Simulation summary

rock-salt BaSe by r²SCAN+rVV10 -> theoretical density 4.97 g/cm3, energy above the convex hull of competing phases -339 meV per atom, cohesive energy E_c 4.85 eV/atom; vs experiment: density 4.937 g/cm³, cohesive energy 800 kJ/mol (heats of formation)
rhombohedral RbK3Nb3SbO12 in R3m by at 0 K, r²SCAN -> max. clamped EO coefficient r_ij 26.64 pm/V, largest clamped electro-optic figure of merit n³r/ε with ε along the field 8.45 pm/V, clamped Pockels figure of merit n³r maximised over direction 276.7 pm/V
tetragonal Hf4Ta3H in I-4m2 by r2SCAN -> net magnetization 0.00 μB/atom
beta1-NiZn in P4/mmm by r2SCAN -> r2SCAN electron-phonon resistivity at 300 K in the lowest-resistivity direction 2.55 micro-ohm cm, ratio of the largest to the smallest principal resistivity calculated with r2SCAN 1.95, phonon contribution to the electrical resistivity at 77 K (Ziman formula) 0.59 micro-ohm cm, temperature coefficient of resistivity (TCR) due to electron-phonon scattering at 300 K, calculated with r2SCAN 0.36 % per K, τ_Drude (300 K, r2SCAN) 31.0 fs, Drude plasma frequency calculated with r2SCAN 6.47 eV
tetragonal RbIr4Si3 in P4/mmm, wavelength: 633, thickness: 10 by r2SCAN -> chroma C* 6, flat-surface absorptance averaged over the solar spectrum 50 %, T_vis (daylight, 10 nm thick film) 30 %, width of the spectral range with hyperbolic behavior 0.25 eV, ΔR between polarizations at 633 nm 2 points
L12 LaSn3 in Pm-3m by r2SCAN -> volume per atom 27.7 Å³ per atom; vs experiment: volume 27.34 Å³/atom (diffraction)
AgNO2 in Imm2 by r²SCAN+rVV10 -> net magnetization 0.00 μB/atom
K2NaInF6 in Fm-3m by HSE06 -> calculated E_g 7.80 eV